Ni21InB20 (Pm-3m): calculated and measured properties

Volume: calculated: DFT (r2SCAN) 8.57 Å³/atom | experiment: 8.76 Å³/atom (80 K, diffraction); 8.79 Å³/atom (293 K, diffraction)